Relaxed structures from a DFT study of Li on Ge's site in Ge (Fd-3m)

They can include metastable forms and reference structures, such as a clean host or a free molecule. Learned potentials proposed many of the starting structures, and made any amorphous part.

A periodic cell (Ge127Li, charge -3), relaxed in r2SCAN:
128
Lattice="11.353 -11.353 0 11.353 0 11.353 0 -11.353 11.353" pbc="T T T"
Ge 10.677 -9.245 2.035
Ge 2.101 -0.68 2.034
Ge 7.795 -6.372 2.121
Ge 4.98 -3.557 2.121
Ge 12.14 -13.462 3.525
Ge 9.248 -10.564 3.522
Ge 6.389 -7.8 3.559
Ge 3.552 -4.965 3.558
Ge 10.657 -12.048 4.904
Ge 13.47 -9.235 4.908
Ge 7.801 -9.239 4.971
Ge 4.96 -6.392 4.976
Ge 10.661 -6.372 4.978
Ge 2.115 -3.554 4.973
Ge 7.813 -3.539 4.977
Ge 4.978 -0.69 4.976
Ge 12.077 -16.324 6.394
Ge 9.244 -13.46 6.354
Ge 14.91 -13.488 6.385
Ge 6.381 -10.627 6.394
Ge 12.063 -10.643 6.363
Ge 3.543 -7.808 6.407
Ge 9.218 -7.796 6.385
Ge 6.387 -4.967 6.401
Ge 10.639 -14.898 7.785
Ge 7.806 -12.066 7.785
Ge 13.48 -12.059 7.791
Ge 4.955 -9.247 7.818
Ge 10.645 -9.227 7.791
Ge 16.32 -9.217 7.789
Ge 2.105 -6.396 7.819
Ge 7.808 -6.388 7.823
Ge 13.489 -6.387 7.789
Ge 4.966 -3.544 7.822
Ge 10.669 -3.531 7.822
Ge 7.823 -0.683 7.822
Ge 9.232 -16.322 9.223
Ge 14.902 -16.335 9.233
Ge 6.382 -13.472 9.223
Ge 12.063 -13.485 9.218
Ge 17.757 -13.48 9.233
Ge 9.22 -10.643 9.219
Ge 14.905 -10.644 9.219
Ge 6.37 -7.804 9.234
Ge 12.062 -7.803 9.219
Ge 9.226 -4.95 9.233
Ge 12.106 -19.186 9.255
Ge 3.517 -10.598 9.255
Ge 10.637 -17.765 10.635
Ge 7.8 -14.904 10.631
Ge 13.475 -14.909 10.644
Ge 4.938 -12.069 10.635
Ge 10.641 -12.065 10.638
Ge 16.332 -12.053 10.644
Ge 7.795 -9.232 10.645
Ge 13.485 -9.222 10.638
Ge 19.189 -9.214 10.636
Ge 10.652 -6.377 10.644
Ge 16.328 -6.379 10.635
Ge 13.491 -3.521 10.636
Ge 1.993 -9.356 10.717
Ge 4.952 -6.4 10.676
Ge 7.824 -3.53 10.674
Ge 10.79 -0.569 10.73
Ge 14.843 -19.215 11.992
Ge 17.741 -16.318 12.047
Ge 20.638 -13.423 11.992
Ge 9.216 -19.145 12.113
Ge 6.388 -16.317 12.076
Ge 12.06 -16.343 12.064
Ge 3.557 -13.491 12.112
Ge 9.219 -13.486 12.066
Ge 14.906 -13.484 12.059
Ge 6.36 -10.647 12.064
Ge 12.062 -10.644 12.066
Ge 17.767 -10.639 12.063
Ge 9.22 -7.801 12.06
Ge 14.907 -7.8 12.066
Ge 12.066 -4.941 12.064
Li 12.075 -21.979 12.198
Ge 13.473 -17.787 13.471
Ge 10.645 -14.909 13.475
Ge 16.328 -14.904 13.479
Ge 7.795 -12.061 13.476
Ge 13.486 -12.065 13.481
Ge 19.212 -12.051 13.47
Ge 4.915 -9.235 13.47
Ge 10.641 -9.221 13.481
Ge 16.332 -9.225 13.474
Ge 7.799 -6.38 13.48
Ge 13.481 -6.376 13.474
Ge 10.653 -3.497 13.471
Ge 14.881 -22.072 14.881
Ge 11.988 -19.172 14.884
Ge 17.72 -19.176 14.877
Ge 9.221 -16.32 14.914
Ge 14.885 -16.336 14.876
Ge 20.596 -16.303 14.877
Ge 6.384 -13.484 14.914
Ge 12.059 -13.485 14.906
Ge 17.759 -13.462 14.876
Ge 9.22 -10.648 14.906
Ge 14.907 -10.638 14.905
Ge 12.068 -7.8 14.905
Ge 16.315 -17.744 16.302
Ge 13.486 -14.911 16.315
Ge 19.165 -14.894 16.3
Ge 10.651 -12.055 16.329
Ge 16.333 -12.063 16.315
Ge 7.794 -9.221 16.315
Ge 13.477 -9.23 16.328
Ge 10.642 -6.374 16.316
Ge 14.882 -19.177 17.709
Ge 20.584 -19.164 17.735
Ge 17.74 -16.318 17.722
Ge 14.896 -13.473 17.735
Ge 17.748 -22.007 17.753
Ge 12.053 -16.31 17.753
Ge 9.23 -13.476 17.761
Ge 12.064 -10.642 17.771
Ge 19.158 -17.737 19.144
Ge 16.321 -14.901 19.145
Ge 13.491 -12.07 19.184
Ge 10.636 -9.215 19.184
Ge 20.614 -22.039 20.616
Ge 17.744 -19.163 20.578
Ge 14.896 -16.317 20.578
Ge 12.022 -13.449 20.614

A periodic cell (Ge53Li, charge -1), relaxed in r2SCAN with forces of up to 0.28 eV/Å left:
54
Lattice="8.5147 -8.5147 0 8.5147 0 8.5147 0 -8.5147 8.5147" pbc="T T T"
Ge 4.963 -3.569 2.119
Ge 7.753 -6.318 2.186
Ge 2.222 -0.773 2.187
Ge 9.264 -10.68 3.521
Ge 6.369 -7.79 3.524
Ge 3.541 -4.996 3.533
Ge 7.818 -9.237 4.915
Ge 10.652 -6.401 4.938
Ge 4.918 -6.435 4.99
Ge 2.104 -3.623 4.991
Ge 7.807 -3.549 4.976
Ge 4.989 -0.733 4.981
Ge 6.398 -10.659 6.336
Ge 9.269 -13.582 6.416
Ge 12.071 -10.7 6.364
Ge 3.476 -7.785 6.413
Ge 9.228 -7.822 6.355
Ge 6.355 -4.98 6.363
Ge 4.965 -9.232 7.747
Ge 7.824 -12.094 7.751
Ge 10.652 -9.252 7.771
Ge 7.801 -6.399 7.775
Ge 13.503 -6.419 7.756
Ge 4.943 -3.596 7.844
Ge 10.635 -3.549 7.758
Ge 7.934 -0.603 7.832
Ge 1.916 -6.634 7.957
Ge 11.981 -13.586 9.103
Ge 14.949 -10.618 9.078
Ge 6.401 -13.502 9.172
Ge 9.23 -10.674 9.197
Ge 3.548 -10.646 9.172
Ge 6.377 -7.822 9.198
Ge 12.077 -7.825 9.191
Ge 9.228 -4.974 9.194
Li 9.084 -16.476 9.492
Ge 10.667 -12.111 10.591
Ge 13.527 -9.252 10.578
Ge 7.812 -9.241 10.612
Ge 4.943 -6.386 10.593
Ge 10.643 -6.41 10.609
Ge 7.801 -3.525 10.579
Ge 14.914 -13.492 11.996
Ge 6.391 -10.661 12.04
Ge 12.075 -10.653 11.994
Ge 9.229 -7.824 12.049
Ge 12.101 -16.35 12.058
Ge 9.219 -13.472 12.053
Ge 13.49 -12.077 13.421
Ge 10.663 -9.255 13.458
Ge 7.799 -6.391 13.459
Ge 14.94 -16.384 14.879
Ge 12.077 -13.49 14.867
Ge 9.187 -10.63 14.881

A periodic cell (Ge53Li, charge -1), relaxed in r2SCAN with forces of up to 0.18 eV/Å left:
54
Lattice="8.5147 -8.5147 0 8.5147 0 8.5147 0 -8.5147 8.5147" pbc="T T T"
Ge 7.718 -6.3 2.222
Ge 4.977 -3.538 2.153
Ge 2.191 -0.759 2.193
Ge 3.542 -4.97 3.546
Ge 9.255 -10.662 3.551
Ge 6.354 -7.781 3.559
Ge 7.809 -9.222 4.944
Ge 10.646 -6.381 4.943
Ge 4.934 -6.389 5.008
Ge 2.123 -3.574 5.002
Ge 7.83 -3.491 5.021
Ge 5.021 -0.683 5.013
Ge 9.282 -13.53 6.415
Ge 12.091 -10.654 6.381
Ge 6.393 -10.64 6.371
Ge 3.504 -7.758 6.417
Ge 9.229 -7.801 6.369
Ge 6.376 -4.942 6.385
Ge 7.833 -12.067 7.779
Ge 4.964 -9.208 7.784
Ge 10.654 -9.225 7.791
Ge 7.808 -6.378 7.793
Ge 13.495 -6.393 7.785
Ge 10.641 -3.534 7.789
Ge 1.971 -6.555 7.921
Ge 4.979 -3.537 7.864
Ge 8.019 -0.493 7.972
Ge 12.011 -13.539 9.118
Ge 14.986 -10.562 9.121
Ge 6.398 -13.476 9.194
Ge 3.55 -10.631 9.205
Ge 9.236 -10.646 9.221
Ge 6.383 -7.795 9.22
Ge 12.077 -7.804 9.221
Ge 9.227 -4.951 9.221
Li 9.254 -16.253 9.484
Ge 10.664 -12.091 10.611
Ge 7.82 -9.209 10.631
Ge 13.516 -9.233 10.615
Ge 4.94 -6.369 10.616
Ge 10.642 -6.388 10.631
Ge 7.8 -3.512 10.619
Ge 14.903 -13.476 12.03
Ge 12.069 -10.642 12.028
Ge 12.099 -16.341 12.072
Ge 9.206 -13.438 12.072
Ge 6.409 -10.624 12.069
Ge 9.235 -7.799 12.075
Ge 13.488 -12.057 13.456
Ge 10.663 -9.232 13.488
Ge 7.802 -6.368 13.486
Ge 12.068 -13.478 14.879
Ge 14.977 -16.355 14.953
Ge 9.193 -10.568 14.961

A periodic cell (Ge127Li, charge -1), relaxed in r2SCAN:
128
Lattice="11.353 -11.353 0 11.353 0 11.353 0 -11.353 11.353" pbc="T T T"
Ge 7.816 -6.395 2.138
Ge 4.957 -3.535 2.139
Ge 10.633 -9.208 2.2
Ge 2.134 -0.699 2.184
Ge 6.388 -7.809 3.55
Ge 3.543 -4.965 3.55
Ge 12.089 -13.486 3.553
Ge 9.213 -10.621 3.56
Ge 10.643 -12.065 4.961
Ge 7.787 -9.228 4.995
Ge 13.492 -9.216 4.966
Ge 4.966 -6.388 4.975
Ge 10.65 -6.363 4.995
Ge 2.125 -3.562 4.99
Ge 7.81 -3.544 4.973
Ge 4.99 -0.703 4.993
Ge 12.068 -16.325 6.4
Ge 9.227 -13.48 6.388
Ge 14.909 -13.485 6.389
Ge 6.38 -10.639 6.403
Ge 12.066 -10.641 6.376
Ge 3.548 -7.805 6.395
Ge 9.221 -7.798 6.389
Ge 6.389 -4.966 6.391
Ge 10.641 -14.906 7.811
Ge 7.801 -12.068 7.811
Ge 13.484 -12.06 7.804
Ge 4.957 -9.235 7.817
Ge 10.647 -9.223 7.803
Ge 16.328 -9.216 7.811
Ge 2.118 -6.397 7.818
Ge 7.805 -6.383 7.823
Ge 13.488 -6.376 7.813
Ge 4.971 -3.548 7.822
Ge 10.656 -3.532 7.818
Ge 7.818 -0.697 7.815
Ge 12.119 -19.193 9.247
Ge 9.229 -16.33 9.234
Ge 14.906 -16.333 9.229
Ge 6.377 -13.479 9.234
Ge 12.07 -13.486 9.225
Ge 17.754 -13.484 9.229
Ge 3.517 -10.588 9.245
Ge 9.222 -10.639 9.224
Ge 14.908 -10.645 9.226
Ge 6.374 -7.801 9.23
Ge 12.06 -7.798 9.226
Ge 9.223 -4.952 9.229
Ge 10.665 -17.762 10.636
Ge 7.806 -14.901 10.648
Ge 13.484 -14.909 10.646
Ge 10.65 -12.058 10.638
Ge 16.331 -12.061 10.646
Ge 4.944 -12.045 10.636
Ge 7.798 -9.224 10.645
Ge 13.485 -9.221 10.638
Ge 19.184 -9.239 10.636
Ge 10.645 -6.376 10.646
Ge 16.326 -6.38 10.645
Ge 13.467 -3.519 10.639
Ge 2.014 -9.347 10.738
Ge 4.962 -6.392 10.673
Ge 7.813 -3.54 10.672
Ge 10.764 -0.582 10.736
Ge 14.862 -19.2 11.99
Ge 20.622 -13.436 11.986
Ge 9.256 -19.185 12.066
Ge 6.387 -16.317 12.067
Ge 12.066 -16.333 12.067
Ge 17.741 -16.318 12.053
Ge 9.23 -13.478 12.063
Ge 14.907 -13.485 12.061
Ge 3.518 -13.447 12.07
Ge 6.374 -10.642 12.066
Ge 12.067 -10.64 12.065
Ge 17.755 -10.644 12.066
Ge 9.221 -7.8 12.061
Ge 14.904 -7.802 12.063
Ge 12.063 -4.951 12.065
Li 12.056 -21.98 12.198
Ge 13.495 -17.767 13.466
Ge 10.651 -14.9 13.478
Ge 16.328 -14.902 13.484
Ge 7.807 -12.057 13.477
Ge 13.489 -12.063 13.482
Ge 19.191 -12.069 13.466
Ge 4.942 -9.214 13.469
Ge 10.644 -9.217 13.482
Ge 16.324 -9.226 13.477
Ge 7.804 -6.379 13.484
Ge 13.479 -6.383 13.477
Ge 10.638 -3.513 13.465
Ge 14.917 -22.017 14.914
Ge 17.732 -19.164 14.889
Ge 12.048 -19.143 14.914
Ge 9.232 -16.319 14.901
Ge 14.897 -16.329 14.888
Ge 20.588 -16.305 14.887
Ge 6.389 -13.475 14.902
Ge 12.066 -13.481 14.906
Ge 17.753 -13.471 14.889
Ge 9.226 -10.642 14.905
Ge 14.905 -10.64 14.906
Ge 12.066 -7.801 14.906
Ge 16.323 -17.737 16.314
Ge 13.489 -14.905 16.321
Ge 19.163 -14.896 16.314
Ge 10.649 -12.057 16.326
Ge 16.329 -12.063 16.32
Ge 7.802 -9.219 16.321
Ge 13.479 -9.227 16.328
Ge 10.643 -6.376 16.319
Ge 14.906 -19.151 17.744
Ge 20.588 -19.163 17.738
Ge 17.742 -16.317 17.734
Ge 9.227 -13.48 17.744
Ge 14.897 -13.472 17.739
Ge 17.749 -21.997 17.754
Ge 12.063 -16.309 17.756
Ge 12.064 -10.643 17.759
Ge 19.164 -17.738 19.153
Ge 16.32 -14.897 19.154
Ge 13.487 -12.064 19.186
Ge 10.643 -9.22 19.185
Ge 20.61 -22.05 20.596
Ge 17.753 -19.158 20.585
Ge 14.9 -16.305 20.587
Ge 12.011 -13.445 20.6

A periodic cell (Ge53Li, charge -1), relaxed in r2SCAN with forces of up to 0.11 eV/Å left:
54
Lattice="8.5147 -8.5147 0 8.5147 0 8.5147 0 -8.5147 8.5147" pbc="T T T"
Li 8.58 -8.431 0.188
Ge 7.922 -6.527 2.005
Ge 2.017 -0.604 2.028
Ge 5.002 -3.513 2.181
Ge 9.284 -10.608 3.547
Ge 6.425 -7.735 3.545
Ge 3.569 -4.947 3.575
Ge 10.656 -6.383 4.936
Ge 7.815 -9.212 4.956
Ge 4.968 -6.379 5.014
Ge 7.868 -3.582 4.972
Ge 2.144 -3.547 5.013
Ge 4.974 -0.661 5.011
Ge 6.405 -10.628 6.378
Ge 12.094 -10.646 6.424
Ge 9.24 -7.791 6.383
Ge 6.384 -4.934 6.415
Ge 9.309 -13.515 6.453
Ge 3.508 -7.725 6.451
Ge 7.066 -1.447 7.048
Ge 7.834 -12.061 7.794
Ge 4.969 -9.2 7.788
Ge 10.651 -9.216 7.816
Ge 7.811 -6.38 7.81
Ge 13.484 -6.324 7.833
Ge 10.696 -3.546 7.826
Ge 4.913 -3.606 7.906
Ge 1.86 -6.659 8.039
Ge 11.942 -13.607 9.159
Ge 6.434 -13.468 9.237
Ge 3.558 -10.599 9.228
Ge 9.241 -10.647 9.244
Ge 6.381 -7.791 9.239
Ge 12.079 -7.791 9.236
Ge 9.236 -4.954 9.232
Ge 14.897 -10.645 9.28
Ge 10.659 -12.106 10.638
Ge 4.926 -6.38 10.642
Ge 7.817 -9.212 10.652
Ge 13.505 -9.194 10.679
Ge 10.659 -6.371 10.662
Ge 7.835 -3.528 10.675
Ge 12.009 -16.354 12.01
Ge 9.204 -13.561 11.988
Ge 14.902 -13.478 12.036
Ge 12.067 -10.644 12.038
Ge 6.421 -10.619 12.117
Ge 9.236 -7.794 12.084
Ge 13.5 -12.047 13.468
Ge 10.704 -9.196 13.489
Ge 7.841 -6.319 13.488
Ge 14.913 -16.202 14.907
Ge 12.075 -13.469 14.884
Ge 9.323 -10.657 14.881

A periodic cell (Ge53Li, charge -2, net moment 1 μB), relaxed in r2SCAN with forces of up to 0.23 eV/Å left:
54
Lattice="8.5147 -8.5147 0 8.5147 0 8.5147 0 -8.5147 8.5147" pbc="T T T"
Ge 4.92 -3.515 2.097
Ge 2.045 -0.626 2.058
Ge 7.717 -6.296 2.189
Ge 9.254 -10.607 3.516
Ge 6.344 -7.767 3.548
Ge 3.526 -4.954 3.547
Ge 7.786 -9.21 4.928
Ge 10.632 -6.373 4.926
Ge 4.908 -6.404 4.985
Ge 2.067 -3.557 4.962
Ge 7.808 -3.505 4.972
Ge 4.962 -0.668 4.952
Ge 9.261 -13.522 6.408
Ge 12.061 -10.652 6.357
Ge 6.37 -10.632 6.36
Ge 9.204 -7.786 6.364
Ge 3.472 -7.75 6.412
Ge 6.352 -4.94 6.361
Ge 7.793 -12.073 7.764
Ge 4.922 -9.214 7.766
Ge 10.634 -9.218 7.772
Ge 7.776 -6.366 7.781
Ge 13.483 -6.38 7.761
Ge 4.95 -3.537 7.833
Ge 10.618 -3.513 7.766
Ge 1.956 -6.535 7.893
Ge 7.929 -0.554 7.861
Ge 11.99 -13.536 9.098
Ge 14.949 -10.57 9.098
Ge 6.359 -13.464 9.212
Ge 3.484 -10.592 9.23
Ge 9.207 -10.645 9.201
Ge 6.351 -7.797 9.204
Ge 12.058 -7.789 9.202
Ge 9.206 -4.941 9.205
Li 9.07 -16.222 9.392
Ge 10.643 -12.089 10.585
Ge 7.788 -9.214 10.617
Ge 13.509 -9.216 10.587
Ge 4.908 -6.369 10.6
Ge 10.624 -6.373 10.621
Ge 7.787 -3.485 10.597
Ge 12.028 -16.354 12.027
Ge 14.892 -13.47 12
Ge 6.365 -10.633 12.05
Ge 12.054 -10.63 11.999
Ge 9.196 -13.441 12.059
Ge 9.208 -7.796 12.059
Ge 13.47 -12.053 13.428
Ge 10.642 -9.229 13.463
Ge 7.777 -6.363 13.469
Ge 14.92 -16.362 14.905
Ge 12.046 -13.466 14.874
Ge 9.16 -10.585 14.914

A periodic cell (Ge127Li, charge -2, net moment 1 μB), relaxed in r2SCAN with forces of up to 0.11 eV/Å left:
128
Lattice="11.353 -11.353 0 11.353 0 11.353 0 -11.353 11.353" pbc="T T T"
Ge 7.797 -6.38 2.128
Ge 4.952 -3.536 2.126
Ge 2.076 -0.646 2.087
Ge 10.608 -9.179 2.184
Ge 12.115 -13.467 3.535
Ge 9.212 -10.611 3.559
Ge 6.384 -7.807 3.552
Ge 3.542 -4.964 3.552
Ge 10.65 -12.063 4.941
Ge 13.486 -9.227 4.944
Ge 7.78 -9.233 4.991
Ge 4.957 -6.39 4.97
Ge 10.649 -6.362 4.991
Ge 2.114 -3.556 4.976
Ge 7.804 -3.542 4.967
Ge 4.975 -0.696 4.977
Ge 12.068 -16.323 6.393
Ge 9.23 -13.472 6.375
Ge 14.905 -13.487 6.383
Ge 6.368 -10.634 6.404
Ge 12.06 -10.639 6.372
Ge 3.54 -7.809 6.395
Ge 9.215 -7.798 6.387
Ge 6.382 -4.968 6.391
Ge 10.637 -14.903 7.797
Ge 7.799 -12.065 7.798
Ge 13.48 -12.059 7.796
Ge 4.945 -9.239 7.82
Ge 10.642 -9.223 7.797
Ge 16.324 -9.217 7.797
Ge 2.107 -6.397 7.81
Ge 7.8 -6.385 7.822
Ge 13.485 -6.378 7.799
Ge 4.963 -3.546 7.818
Ge 10.653 -3.531 7.815
Ge 7.811 -0.693 7.803
Ge 12.114 -19.194 9.247
Ge 9.227 -16.326 9.228
Ge 14.899 -16.337 9.226
Ge 6.376 -13.475 9.228
Ge 12.063 -13.485 9.22
Ge 17.752 -13.483 9.225
Ge 9.219 -10.641 9.222
Ge 14.904 -10.643 9.22
Ge 6.367 -7.805 9.231
Ge 12.06 -7.8 9.221
Ge 9.221 -4.952 9.229
Ge 3.512 -10.598 9.251
Ge 10.655 -17.763 10.628
Ge 7.798 -14.904 10.638
Ge 13.479 -14.908 10.641
Ge 4.937 -12.058 10.635
Ge 10.641 -12.064 10.637
Ge 16.328 -12.059 10.64
Ge 7.795 -9.227 10.644
Ge 13.482 -9.222 10.638
Ge 19.182 -9.235 10.628
Ge 10.647 -6.376 10.642
Ge 16.322 -6.378 10.637
Ge 13.475 -3.516 10.637
Ge 1.997 -9.363 10.733
Ge 4.952 -6.397 10.67
Ge 7.811 -3.538 10.668
Ge 10.765 -0.586 10.709
Ge 14.852 -19.211 11.988
Ge 17.736 -16.32 12.045
Ge 20.626 -13.434 11.983
Ge 9.226 -19.16 12.072
Ge 6.375 -16.311 12.07
Ge 12.062 -16.338 12.062
Ge 3.518 -13.452 12.093
Ge 9.218 -13.483 12.063
Ge 14.905 -13.485 12.06
Ge 6.36 -10.64 12.063
Ge 12.06 -10.643 12.063
Ge 17.756 -10.642 12.062
Ge 9.219 -7.8 12.059
Ge 14.901 -7.799 12.062
Ge 12.058 -4.943 12.063
Li 11.971 -21.942 12.2
Ge 13.489 -17.772 13.462
Ge 10.645 -14.906 13.471
Ge 16.328 -14.904 13.48
Ge 7.794 -12.058 13.47
Ge 13.483 -12.064 13.478
Ge 19.195 -12.064 13.46
Ge 4.925 -9.221 13.473
Ge 10.639 -9.221 13.48
Ge 16.324 -9.225 13.471
Ge 7.8 -6.376 13.478
Ge 13.475 -6.376 13.471
Ge 10.643 -3.501 13.468
Ge 14.892 -22.045 14.893
Ge 17.727 -19.167 14.881
Ge 12.037 -19.141 14.915
Ge 9.224 -16.32 14.903
Ge 14.891 -16.329 14.883
Ge 20.59 -16.303 14.88
Ge 6.379 -13.478 14.902
Ge 12.058 -13.485 14.9
Ge 17.753 -13.467 14.884
Ge 9.219 -10.648 14.901
Ge 14.904 -10.64 14.901
Ge 12.064 -7.8 14.902
Ge 16.319 -17.739 16.306
Ge 13.483 -14.906 16.315
Ge 19.162 -14.896 16.306
Ge 10.65 -12.056 16.322
Ge 16.327 -12.062 16.316
Ge 7.796 -9.222 16.313
Ge 13.474 -9.231 16.323
Ge 10.641 -6.375 16.314
Ge 17.741 -22.003 17.744
Ge 14.896 -19.16 17.73
Ge 20.581 -19.162 17.733
Ge 17.74 -16.318 17.729
Ge 9.225 -13.479 17.743
Ge 14.895 -13.476 17.736
Ge 12.055 -16.304 17.755
Ge 12.06 -10.643 17.762
Ge 19.158 -17.738 19.149
Ge 16.319 -14.9 19.15
Ge 13.486 -12.067 19.18
Ge 10.635 -9.216 19.179
Ge 20.602 -22.049 20.588
Ge 17.746 -19.161 20.581
Ge 14.893 -16.308 20.582
Ge 12.016 -13.452 20.597

A periodic cell (Ge53Li, charge -2, net moment 1 μB), relaxed in r2SCAN with forces of up to 0.16 eV/Å left:
54
Lattice="8.5147 -8.5147 0 8.5147 0 8.5147 0 -8.5147 8.5147" pbc="T T T"
Li 8.608 -8.434 0.275
Ge 7.919 -6.529 1.973
Ge 2.001 -0.607 1.988
Ge 5.011 -3.506 2.201
Ge 9.319 -10.6 3.571
Ge 6.436 -7.704 3.57
Ge 3.582 -4.936 3.619
Ge 10.651 -6.382 4.925
Ge 7.827 -9.203 4.953
Ge 4.977 -6.377 5.048
Ge 7.882 -3.573 4.985
Ge 2.144 -3.541 5.046
Ge 4.953 -0.637 4.998
Ge 6.415 -10.614 6.392
Ge 9.244 -7.785 6.397
Ge 6.398 -4.92 6.447
Ge 9.306 -13.512 6.49
Ge 12.111 -10.632 6.451
Ge 3.513 -7.721 6.487
Ge 7.099 -1.42 7.095
Ge 7.824 -12.054 7.809
Ge 4.972 -9.205 7.805
Ge 10.658 -9.205 7.834
Ge 7.819 -6.377 7.833
Ge 13.496 -6.314 7.847
Ge 10.717 -3.542 7.843
Ge 4.938 -3.579 7.932
Ge 1.865 -6.645 8.049
Ge 11.954 -13.591 9.177
Ge 6.431 -13.456 9.283
Ge 3.575 -10.606 9.279
Ge 9.243 -10.643 9.263
Ge 14.923 -10.625 9.324
Ge 6.382 -7.789 9.264
Ge 12.089 -7.78 9.259
Ge 9.25 -4.948 9.256
Ge 10.656 -12.106 10.654
Ge 7.821 -9.209 10.674
Ge 13.518 -9.177 10.708
Ge 4.922 -6.375 10.657
Ge 10.674 -6.358 10.69
Ge 7.852 -3.522 10.706
Ge 11.993 -16.368 12.009
Ge 9.181 -13.561 11.999
Ge 14.907 -13.478 12.059
Ge 12.068 -10.638 12.056
Ge 9.244 -7.788 12.11
Ge 6.423 -10.609 12.155
Ge 13.503 -12.042 13.483
Ge 10.711 -9.191 13.511
Ge 7.843 -6.32 13.512
Ge 14.908 -16.217 14.926
Ge 12.074 -13.476 14.896
Ge 9.329 -10.651 14.915

A periodic cell (Ge53Li, charge -1), relaxed in HSE06 with forces of up to 0.21 eV/Å left:
54
Lattice="8.5147 -8.5147 0 8.5147 0 8.5147 0 -8.5147 8.5147" pbc="T T T"
Ge 4.92 -3.517 2.143
Ge 7.698 -6.256 2.224
Ge 2.148 -0.708 2.184
Ge 9.21 -10.629 3.539
Ge 6.312 -7.744 3.55
Ge 3.49 -4.946 3.547
Ge 7.769 -9.184 4.935
Ge 10.609 -6.348 4.947
Ge 4.873 -6.371 5.009
Ge 2.062 -3.559 5.001
Ge 7.762 -3.482 4.999
Ge 4.947 -0.672 4.991
Ge 9.222 -13.523 6.424
Ge 6.346 -10.605 6.354
Ge 12.032 -10.638 6.376
Ge 9.184 -7.766 6.367
Ge 3.428 -7.731 6.428
Ge 6.316 -4.919 6.381
Ge 7.782 -12.033 7.763
Ge 4.917 -9.176 7.766
Ge 10.608 -9.194 7.78
Ge 13.452 -6.367 7.762
Ge 7.756 -6.346 7.784
Ge 10.589 -3.499 7.768
Ge 4.908 -3.528 7.857
Ge 7.92 -0.511 7.881
Ge 1.868 -6.573 7.968
Ge 11.94 -13.528 9.11
Ge 14.916 -10.55 9.096
Ge 6.354 -13.45 9.176
Ge 3.5 -10.597 9.184
Ge 9.187 -10.614 9.208
Ge 6.334 -7.767 9.21
Ge 12.029 -7.769 9.204
Ge 9.18 -4.921 9.206
Li 9.07 -16.346 9.503
Ge 10.623 -12.051 10.597
Ge 7.768 -9.183 10.62
Ge 13.478 -9.194 10.591
Ge 10.593 -6.357 10.619
Ge 4.897 -6.333 10.601
Ge 7.755 -3.472 10.592
Ge 14.865 -13.438 12.006
Ge 12.03 -10.598 12.011
Ge 12.053 -16.299 12.061
Ge 9.18 -13.403 12.072
Ge 6.352 -10.599 12.054
Ge 9.181 -7.77 12.062
Ge 13.446 -12.022 13.433
Ge 10.616 -9.199 13.469
Ge 7.75 -6.334 13.467
Ge 14.905 -16.328 14.9
Ge 12.031 -13.435 14.874
Ge 9.144 -10.559 14.908

A periodic cell (Ge53Li, charge -2, net moment 1 μB), relaxed in HSE06 with forces of up to 0.20 eV/Å left:
54
Lattice="8.5147 -8.5147 0 8.5147 0 8.5147 0 -8.5147 8.5147" pbc="T T T"
Ge 7.8 -6.364 2.138
Ge 4.947 -3.566 2.157
Ge 2.177 -0.752 2.174
Ge 9.255 -10.67 3.571
Ge 6.368 -7.753 3.559
Ge 3.522 -4.988 3.589
Ge 7.8 -9.219 4.939
Ge 4.908 -6.434 5.023
Ge 10.628 -6.393 4.953
Ge 2.081 -3.608 5.03
Ge 7.8 -3.543 5.009
Ge 4.973 -0.713 5.013
Ge 12.058 -10.683 6.409
Ge 6.383 -10.642 6.373
Ge 9.214 -7.813 6.395
Ge 6.34 -4.967 6.406
Ge 9.244 -13.57 6.469
Ge 3.456 -7.775 6.462
Ge 7.791 -12.083 7.79
Ge 4.941 -9.23 7.786
Ge 10.636 -9.24 7.811
Ge 7.784 -6.39 7.808
Ge 13.49 -6.397 7.792
Ge 10.624 -3.542 7.788
Ge 4.933 -3.578 7.881
Ge 7.947 -0.567 7.876
Ge 1.877 -6.634 7.993
Ge 11.957 -13.579 9.139
Ge 14.945 -10.593 9.124
Ge 6.377 -13.488 9.245
Ge 3.543 -10.658 9.233
Ge 9.21 -10.667 9.238
Ge 6.359 -7.817 9.238
Ge 12.066 -7.811 9.233
Ge 9.213 -4.965 9.233
Li 9.116 -16.47 9.53
Ge 10.643 -12.108 10.631
Ge 13.522 -9.229 10.622
Ge 4.917 -6.384 10.627
Ge 10.627 -6.401 10.648
Ge 7.791 -3.509 10.618
Ge 7.793 -9.233 10.65
Ge 14.895 -13.483 12.029
Ge 12.06 -10.642 12.028
Ge 12.073 -16.358 12.09
Ge 9.176 -13.472 12.084
Ge 6.375 -10.653 12.091
Ge 9.21 -7.816 12.095
Ge 13.474 -12.066 13.455
Ge 10.651 -9.25 13.493
Ge 7.776 -6.377 13.493
Ge 14.927 -16.37 14.932
Ge 12.055 -13.488 14.897
Ge 9.169 -10.616 14.928
